{"formula": "B2 ruthenium monoaluminide", "xc": "DFT (LDA)", "DOS within ~0.2 eV of EF [states/eV per atom]": 0.784, "mean Fermi velocity ⟨vF⟩ [10⁵ m/s]": 5.640}
{"formula": "rhombohedral Hf6Co8Pd7Ga8", "sg": "R3m", "xc": "DFT-PBE", "ΔEf [eV/atom]": -0.4}
{"formula": "rhombohedral ScBiAl2O6", "sg": "R3", "case": "uniaxially strained by -1.6% along [0001]", "xc": "DFT-PBE", "a-axis lattice constant [Å]": 5.286, "lattice parameter c [Å]": 13.15, "mass density [g/cm³]": 6.321, "mean distance to the closest neighbouring atom [Å]": 1.970, "minimum distance from Al to its nearest neighbors [Å]": 1.886, "longest Al–X distance (X = first-shell neighbor) [Å]": 1.990}
{"formula": "Ta2NbWO8", "sg": "P2/m", "xc": "DFT-PBE", "mass density [g/cm³]": 8.966, "mean distance to the closest neighbouring atom [Å]": 2.021}
{"formula": "rhombohedral Hf3Si4C3Ge4", "sg": "R3m", "xc": "DFT (r2SCAN)", "DOS within ~0.4 eV of EF [states/eV per atom]": 0.376}
{"formula": "AgAl", "sg": "P-6m2", "xc": "SCAN", "cell volume per atom [Å³/atom]": 16, "measured": "AgAl (R-3m): volume = 17.18 Å³/atom (diffraction)"}
{"formula": "tetragonal ordered HfSn0.5Si0.5O4", "sg": "I-4m2", "xc": "PET-OMat-S (machine-learned potential)", "compression modulus [GPa]": 197}
{"formula": "hexagonal YMn3Nb3Ge6", "sg": "P6mm", "case": "-0.8% (0001) biaxial strain", "xc": "optB86b-vdW", "DOS within ~0.4 eV of EF [states/eV per atom]": 0.506, "near-EF spin polarization [%]": 12.61, "largest local spin magnetic moment μ_spin [Bohr magnetons]": 2.024}
{"formula": "Bi2FeAlO6", "sg": "R3", "case": "+2.4% biaxial strain in the (11-20) plane", "xc": "revTPSS", "largest local spin magnetic moment μ_spin [Bohr magnetons]": 3.977}
{"formula": "Ge3Si3N8", "sg": "Pm", "case": "-3% biaxial strain in the (001) plane", "xc": "DFT-PBE", "a-axis lattice constant [Å]": 7.668, "unit-cell parameter b [Å]": 2.935, "lattice parameter c [Å]": 7.986, "mass density [g/cm³]": 4.342, "mean distance to the closest neighbouring atom [Å]": 1.760, "minimum distance from Si to its nearest neighbors [Å]": 1.730}
{"formula": "Ba2YTaO6", "sg": "P4/mmm", "case": "on the lattice of Ba2YBiO6", "xc": "DFT (LDA)", "theoretical bandgap [eV]": 2.7, "measured": "unstrained Ba2YTaO6 (Fm-3m): band gap = 4.6 eV (powder, diffuse reflectance)"}
{"formula": "trigonal In2PI", "sg": "P3m1", "case": "external pressure of 6 GPa", "xc": "PBE+D3(BJ)", "DOS within ~0.4 eV of EF [states/eV per atom]": 0.239}
{"formula": "PdCo2GeSi2", "sg": "P4mm", "case": "at 4 GPa", "xc": "DFT-PBEsol", "a-axis lattice constant [Å]": 3.124, "lattice parameter c [Å]": 15.02, "mass density [g/cm³]": 8.002, "mean distance to the closest neighbouring atom [Å]": 2.335, "average nearest-neighbor distance at the 10-coordinate Co site [Å]": 2.525}
{"formula": "InAlO3", "case": "two-dimensional crystal, with the lattice vectors of GaAlO3", "xc": "hybrid DFT (HSE06)", "theoretical bandgap [eV]": 2.1}
{"formula": "tetragonal Co2NiIn", "sg": "I4/mmm", "xc": "DFT-PBEsol", "ΔEf [eV/atom]": 0.1}
{"formula": "monoclinic AuAlSb4O12", "sg": "P2/m", "case": "-1.6% (010) biaxial strain", "xc": "DFT-PBE", "strain energy per atom [meV atom⁻¹]": 3.418, "mean in-plane normal stress in the tension-positive convention [GPa]": -2.798}